Within r2SCAN, Zn₃CdS₃Se in Amm2 is found to have a volume of 22 Å³/atom.

Within PET-OMat-S (machine-learned potential), TiIn in P6̄m2 is found to have a volume of 20 Å³/atom.

Al₂InN₃ in Cmc2₁ was studied in PBEsol, where its volume equals 12 Å³/atom.

SiSeS in I2₁2₁2₁ was studied in SevenNet-l3i5+D3(BJ) (machine-learned potential), where its volume equals 23 Å³/atom.

KNi₂Se₂ in I4/mmm was studied in SevenNet-0 (machine-learned potential), where its volume equals 21 Å³/atom. When it is measured, the volume is 20.49 Å³/atom (diffraction).

Within PBEsol, ScNi₂Al₃ in P3̄m1 is found to have a volume of 14 Å³/atom.

Ti₃AlCrN₅ in Cm was studied in PET-OMat-S (machine-learned potential), where its volume equals 9 Å³/atom.

Ni₃In₂Sb₂ in C2/m was studied in PBE, where its volume equals 18 Å³/atom.

Within LDA, Cd₂Zn₈Te₅SSe₄ in Pm is found to have a volume of 25 Å³/atom.

rock salt LaN in Fm3̄m was studied in PBE, where its volume equals 19 Å³/atom. In the lab, it shows a volume of 18.50 Å³/atom (diffraction).

Within PET-OMAD-S (machine-learned potential), Ge₂SnN₄ in Pm is found to have a volume of 14 Å³/atom.

Within PET-OMat-S (machine-learned potential), InBNAs in P3m1 is found to have a volume of 15 Å³/atom.